Computed values

[HSE06 hybrid DFT] Al2SSe2 [P-3m1]: computed smallest direct gap = 2.058 eV
[HSE06+D3] TiS3 [P2_1/m], [010], [001] shear strain component = +4.5%: computed smallest direct gap = 1.072 eV, hole mass (harmonic mean over directions) = 0.631 m_e, energy relative to the unstrained cell = 1.434 meV/atom, shear stress = 0.538 GPa; vs experiment: unstrained TiS3 (P21/m): band gap 1.07 eV (optical absorption), hole mass 0.95 m_e (along b, nano-ARPES)
[r2SCAN meta-GGA] 3R-WS2 [R3m], [1-100], [11-20] shear strain component = +1.5%: computed smallest direct gap = 2.060 eV; vs experiment: unstrained WS2 (3R, R3m): smallest direct gap 2.06 eV (77 K, A exciton transition energy, exciton binding not added)
[HSE06 hybrid DFT] SrTa2Nb2O11 [Cm]: computed smallest direct gap = 4.780 eV
[PBEsol+D3] Ga3PAs2 [I-4m2]: computed smallest direct gap = 0.963 eV
[r²SCAN+D3(BJ)-ATM] BaCaV2O7 [C2]: computed smallest direct gap = 3.841 eV
[HSE06 hybrid DFT] CsK2TlCl4 [P2/m], +1.5% equibiaxial strain in (010), other strain components zero: computed smallest direct gap = 5.021 eV, median energy of the optical transitions = 9.959 eV
[GGA-PBEsol] InAlS3 [R3c], +2% biaxial strain in the (0001) plane: computed smallest direct gap = 1.551 eV